Calculated properties

[hybrid DFT (HSE06)] Ra2ZrO4 (I4/mmm), neutral Zr vacancy, 35-atom cell: computed widest gap near the Fermi level = 3.163 eV, computed gap between filled and empty levels = 0.000 eV, net spin moment of the cell = 4 μB, largest spin moment on one atom = 0.719 μB
[hybrid DFT (HSE06)] Pb₇Se₆Te (No. 166), neutral Pb vacancy (VPb) (site 3 of 4), supercell size: 42 atoms: computed widest gap near the Fermi level = 1.032 eV, computed gap between filled and empty levels = 0.000 eV
[CAM-B3LYP] MgZn7SSe7 (Cm): computed widest gap near the Fermi level = 5.407 eV, computed gap between filled and empty levels = 5.407 eV
[hybrid DFT (HSE06)] NbLaBa₂O₆ (No. 12), Cd-for-Nb substitution (CdNb), on 1 of 4 sublattice sites (remark: doubtful): computed widest gap near the Fermi level = 3.367 eV
[DD-r2SCANH] Sr₅As₃H (No. 193), P-for-As substitution (PAs), on 1 of 12 sublattice sites: computed widest gap near the Fermi level = 1.518 eV, computed gap between filled and empty levels = 1.518 eV
[HSE12s] Zr₂HfS₆, Sb-for-Hf substitution (SbHf) in a sheet, on 1 of 4 sublattice sites: computed widest gap near the Fermi level = 0.975 eV, net spin moment of the cell = 1 μB, largest spin moment on one atom = 0.194 μB
[HSEsol] Cu₃BaO₄ (No. 65), Li-for-Cu substitution (LiCu) (site 1 of 2), x_Li = 8.33% (remark: doubtful): computed widest gap near the Fermi level = 1.769 eV, computed gap between filled and empty levels = 0.000 eV, net spin moment of the cell = 4 μB, largest spin moment on one atom = 0.625 μB
[DD-RSH-CAM] Mg₃Rb₂GeP₄ (No. 21), neutral interstitial He atom (Heᵢ), supercell size: 30 atoms: computed widest gap near the Fermi level = 2.000 eV, computed gap between filled and empty levels = 2.000 eV
[hybrid DFT (HSE06)] Cd4Zn4S5Te3 (P3m1) (remark: doubtful): computed widest gap near the Fermi level = 0.630 eV
[hybrid DFT (HSE06)] SnFeLaSrO₆ (No. 7), neutral O vacancy (VO) (site 4 of 6), supercell size: 40 atoms (remark: not the ground state): computed widest gap near the Fermi level = 1.942 eV, computed gap between filled and empty levels = 1.942 eV, net spin moment of the cell = 20 μB, largest spin moment on one atom = 4.140 μB
[DSH] Cu₃FrS₂ (No. 164): computed widest gap near the Fermi level = 3.900 eV, computed gap between filled and empty levels = 3.900 eV
[MS1] Zn₂CdBeS₄ (No. 8), N-for-S substitution (NS) (site 2 of 8), x_N = 6.25%: computed widest gap near the Fermi level = 2.317 eV, computed gap between filled and empty levels = 0.000 eV
[hybrid DFT (HSE06)] PbIn₂ThTe₄ (No. 10): computed widest gap near the Fermi level = 0.813 eV, computed gap between filled and empty levels = 0.813 eV
[hybrid DFT (HSE06)] In5Al3P8 (Cm), As substituting for P (site 1 of 8), 1 in 16: computed widest gap near the Fermi level = 2.017 eV, computed gap between filled and empty levels = 2.017 eV
[hybrid DFT (HSE06)] ordered Cd₀.₂₅Hg₀.₂₅Zn₀.₅Te (No. 38): computed widest gap near the Fermi level = 1.177 eV, computed gap between filled and empty levels = 1.177 eV
[hybrid DFT (HSE06)] lithium hexafluorotantalate (No. 148): computed widest gap near the Fermi level = 8.485 eV, computed gap between filled and empty levels = 8.485 eV
[TASK] CuCsS₄ (No. 19), Ag-for-Cu substitution (AgCu), x_Ag = 25%: computed widest gap near the Fermi level = 2.209 eV, computed gap between filled and empty levels = 2.209 eV
[r2SCANh] KB₂SbO₆ (No. 148), neutral interstitial Li atom (Liᵢ), supercell size: 40 atoms: computed widest gap near the Fermi level = 2.877 eV, computed gap between filled and empty levels = 1.120 eV, net spin moment of the cell = 1 μB, largest spin moment on one atom = 0.206 μB
[DFT-PBEsol] In₄HgP₄S (No. 160), Cd-for-In substitution (CdIn) (site 2 of 4), on 1 of 16 sublattice sites: computed widest gap near the Fermi level = 0.213 eV, computed gap between filled and empty levels = 0.000 eV
[hybrid DFT (HSE06)] SrKBrI₂ (No. 63), neutral Sr-on-I antisite (SrI), supercell size: 30 atoms: computed widest gap near the Fermi level = 2.832 eV, net spin moment of the cell = 1 μB, largest spin moment on one atom = 0.112 μB
[B3PW91] Lu₂CaO₄ (No. 227), neutral O vacancy (VO), supercell size: 28 atoms: computed widest gap near the Fermi level = 3.034 eV, computed gap between filled and empty levels = 2.687 eV
[hybrid DFT (HSE06)] strontium hafnium oxide (No. 148), neutral Hf interstitial (Hfᵢ), supercell size: 30 atoms: computed widest gap near the Fermi level = 3.552 eV, computed gap between filled and empty levels = 0.341 eV; vs experiment: undoped SrHfO3 (cubic perovskite, Pm-3m): band gap = 6.1 eV
[hybrid DFT (HSE06)] HfGeSiN₄ (No. 8), Sn-for-Hf substitution (SnHf) (6-fold site), on 1 of 4 sublattice sites: computed widest gap near the Fermi level = 2.972 eV, computed gap between filled and empty levels = 2.972 eV
[mTASK] orthorhombic lanthanum disulphide, Se-for-S substitution (SeS) (site 2 of 3), on 1 of 32 sublattice sites: computed widest gap near the Fermi level = 1.616 eV, computed gap between filled and empty levels = 1.616 eV
[hybrid DFT (HSE06)] Sc₂BaTe₄ (No. 63), Pb-for-Sc substitution (PbSc), on 1 of 8 sublattice sites: computed widest gap near the Fermi level = 0.915 eV, computed gap between filled and empty levels = 0.000 eV
[r2SCAN+D3(BJ)-ATM] InScRb₂Cl₆ (No. 148): computed widest gap near the Fermi level = 2.859 eV, computed gap between filled and empty levels = 2.859 eV
[DFT (r2SCAN)] chalcopyrite magnesium silicon arsenide, Ag-for-Si substitution (AgSi), on 1 of 16 sublattice sites: computed widest gap near the Fermi level = 0.979 eV, computed gap between filled and empty levels = 0.136 eV; vs experiment: undoped MgSiAs2 (I-42d): band gap = 1.83 eV
[DFT (r2SCAN)] ordered K₀.₈Na₀.₂At (No. 166): computed widest gap near the Fermi level = 3.465 eV, computed gap between filled and empty levels = 3.465 eV
[hybrid DFT (HSE06)] ordered GaP₀.₂₅As₀.₅Sb₀.₂₅ (No. 156), Te-for-Sb substitution (TeSb) (site 1 of 2), on 1 of 6 sublattice sites: computed widest gap near the Fermi level = 0.567 eV, computed gap between filled and empty levels = 0.000 eV
[DFT-PBEsol] AlFeMgO₄ (No. 74), neutral Al-on-Mg antisite (AlMg), supercell size: 28 atoms: computed widest gap near the Fermi level = 1.307 eV, computed gap between filled and empty levels = 0.000 eV
[DD-r2SCANH] BiCd₂YO₆ (No. 146), neutral O interstitial (Oᵢ), supercell size: 30 atoms (remark: doubtful): computed widest gap near the Fermi level = 2.762 eV
[HSE06+D3(BJ)] ordered GaTe₀.₃₇₅Se₀.₆₂₅ (No. 8): computed widest gap near the Fermi level = 1.402 eV, computed gap between filled and empty levels = 1.402 eV